First-principles data

C2H2N6 (space group P21/c) by r2SCAN+rVV10 => heat of formation 0.28 eV atom⁻¹
RbBa2Ta3O10 (space group #123) by r2SCAN+rVV10 => total magnetic moment per atom 0.00 Bohr magnetons per atom
Ti2Ni3Si (space group #194) by r²SCAN => volume 12.4 Å3/atom
InGaBi2 (space group #122) by RPBE (remark: relaxed again to a volume 8% larger than its try's) => energy of nitrogen adsorption with the revised Perdew–Burke–Ernzerhof (RPBE) functional 2.11 eV
Zn4Te3Se (space group #215) by r2SCAN with spin-orbit coupling => valley splitting energy at the top of the valence band with the r2SCAN meta-GGA 0.000 meV
FeCo3(221) surface (space group #221) by r²SCAN => surface formation energy 2.67 J/m2
La2Ni2In(041) surface (space group #55), non-spin-polarized by r²SCAN => surface formation energy 0.91 J/m2
monoclinic ZrO2 (space group P21/c), N on O's site by r2SCAN, against HSE06's band edges => classical capture barrier 1.20 eV, acceptor-related photoluminescence band maximum ħω_max 2.18 eV
La4Ir (space group Pbcm), (102) surface by GGA-PBEsol => surface formation energy 0.85 J/m2
Cs3TiTe3(11-1) surface (space group #12) by RPBE (remark: relaxed again to a b axis 13% longer than its try's) => energy of hydrogen adsorption with the revised Perdew–Burke–Ernzerhof (RPBE) functional -0.10 eV
Mg3ZnTe4(102) surface (space group #121), slab: large by the study of adsorption in HSE06+D4 (starting from r2SCAN+rVV10's structures) => ΔE_ads(CO) at the HSE06-D4 level -0.52 eV
half-Heusler ThRhSb by r²SCAN => ionisation energy of a hydrogen-like donor 8.8 meV, aB* of a hydrogen-like donor 30.9 Å, static permittivity εs in the screened Coulomb potential of a point charge 25.7
NiCu3(100) surface (space group #221), non-spin-polarized by r²SCAN => surface formation energy 1.99 J/m2
tetradymite-type Sb2Te2Se by evGW0 => calculated energy band gap 0.39 eV [lab value: band gap 0.34 eV (296 K, optical transmission)]
LaP3O9 (space group #20), compare: mixture by BEEF-vdW against the same mixture relaxed again => reaction energy for formation from competing phases with the BEEF-vdW functional -14 meV per atom
Chevrel-phase SmMo6S8(11-20) surface by r²SCAN (remark: on (11−20), C next to Mo, H to S) => r2SCAN dissociative adsorption energy of CH4 (adjacent fragments) 1.01 eV
Cu5Al3(110) surface (space group #65) by r²SCAN => surface formation energy 1.55 J/m2
pyrite-type ZnSe2 by HSE => volume 21.0 Å3/atom
Lu3Fe7Co2 (space group R-3m) by r²SCAN => largest atom-resolved magnetic moment 2.68 Bohr magnetons, magnetic polarization J 1.20 T, magnitude of the spin polarization at the Fermi level 49 %, ferromagnetic stabilization energy relative to the lowest competing magnetic order 99 meV per magnetic atom
CaHfPt (space group P4/nmm), neutral Hf vacancy by r²SCAN => change in net magnetic moment per vacancy 0.00 Bohr magnetons
Ga4SiS4 (space group Pa-3), (201) surface by r²SCAN => surface formation energy 0.73 J/m2
Sn3SbSe6 (space group #11), neutral v(Se), Se-rich growth conditions by r2SCAN+rVV10 => defect formation enthalpy ΔHf 0.77 eV
Ba4Zr3O10 (space group I4/mmm) by the study of doping limits (r2SCAN, against HSE06's band edges) => n-type Fermi-level limit below EC -0.39 eV, p-type doping limit above the VBM 0.98 eV
KCuZrS3 (space group #63) by HSE => volume 21.8 Å3/atom
Ti3SiO (space group #63) by r²SCAN => volumetric mass density 4.81 g/cc, E_hull (compound itself excluded from the hull) -15 meV per atom, cohesive energy per atom 5.91 eV atom⁻¹, density of states at the Fermi level 0.38 per eV per atom
Ce3Zn4Si4 (space group #71) by r²SCAN (remark: the magnetic order is undecided) => total magnetic moment per atom 0.27 Bohr magnetons per atom
GdB2O4(OH) (space group #14) by r²SCAN => K0 29 GPa
K2NaAlAs2(010) surface (space group #72) by the study of adsorption in HSE06+D4 (starting from r2SCAN+rVV10's structures) => C* adsorption energy ΔE_ads (hybrid DFT, HSE06+D4) 5.37 eV
InAlO3 (space group #194), Fe(i) by the study of a defect (r2SCAN, against HSE06's band edges) => ΔHf of the defect at EF = E_VBM + Eg/2 in its most favorable growth limit 3.04 eV, midgap interstitial formation energy E_form relative to the elemental phase 3.04 eV
Fe6CoSi (space group #166) by r²SCAN => K0 183 GPa
TbMgNi (space group Cmcm), (101) surface, no spin by r²SCAN => work function Φ 3.57 eV
InGa7Nb8O32 (space group #8) by r2SCANh => calculated energy band gap 4.84 eV